Q: What does DFT (LDA) give for the (001) surface of rock-salt ScN [Fm-3m] (4.5 Å film)?
A: The theoretical direct gap E$_g$,dir is 0.385 eV.
Experimentally, bulk ScN (rock-salt, Fm-3m) has a smallest direct gap of 2.1 eV.

Q: What does HSE06@PBE give for the (001) surface plane of cesium iodide (CsI) [Fm$\bar{3}$m] (slab thickness = 3.8 Å)?
A: The theoretical direct gap E$_g$,dir is 4.725 eV.
Experimentally, CsI (Pm-3m) has a band gap of 6.14 eV (at 9 K, by three-photon spectroscopy, on a single crystal).

Q: What does DFT-PBE give for ordered CuCl$_{0.5}$I$_{0.5}$(010) surface [Pmc2$_1$] (slab thickness = 14.0 Å)?
A: The theoretical direct gap E$_g$,dir is 1.001 eV.

Task: estimate the AM05 result for hexagonal cesium magnesium trichloride(11$\bar{2}$0) surface [P6$_3$/mmc] (slab thickness = 7.4 Å).
Answer: theoretical direct gap E$_g$,dir 5.373 eV
Experiment gives bulk CsMgCl3 (P63/mmc) a band gap of 8.5 eV.

Q: What does DFT-PBE give for the (110) surface of zinc-blende GaSb [F-43m] (11.0 Å film)?
A: The theoretical direct gap E$_g$,dir is 0.660 eV.
As measured, bulk GaSb (zincblende, F-43m) has a band gap of 0.7 eV (300 K).

Q: What does DFT-HSE06 give for a nanosheet of silicon diphosphide (SiP$_2$) [Pbam] (layer count 3)?
A: The theoretical direct gap E$_g$,dir is 1.541 eV.
Measurements on bulk SiP2 (Pbam) find an optical gap of 1.89 eV (300 K, optical absorption).

Task: estimate the HSE06@PBE result for niobium mononitride (NbN) [I4$_1$md].
Answer: theoretical direct gap E$_g$,dir 1.246 eV

Task: estimate the LDA (VWN) result for a sheet of γ-InSe [R3m] (2 layers).
Answer: theoretical direct gap E$_g$,dir 0.958 eV
As measured, bulk InSe (rhombohedral, R3m) has a smallest direct gap of 1.35 eV.

Q: What does DFT (LDA) give for Si$_3$Ge$_2$Sn(11$\bar{2}$0) surface [P3m1] (film thickness: 4.1 Å, termination: H)?
A: The theoretical direct gap E$_g$,dir is 2.064 eV.

Q: What does PBE+D3(BJ) give for MgO [Fm-3m]?
A: The theoretical direct gap E$_g$,dir is 4.530 eV.
In the lab, it shows a band gap of 7.8 eV (magnesia).

Task: estimate the DFT-HSE06 result for a sheet of MgCdCl2Br2 [Cm] (2 layers).
Answer: theoretical direct gap E$_g$,dir 4.868 eV

Task: estimate the DFT-PBEsol result for ordered ZnS$_{0.5}$Te$_{0.5}$ [P3m1].
Answer: theoretical direct gap E$_g$,dir 0.255 eV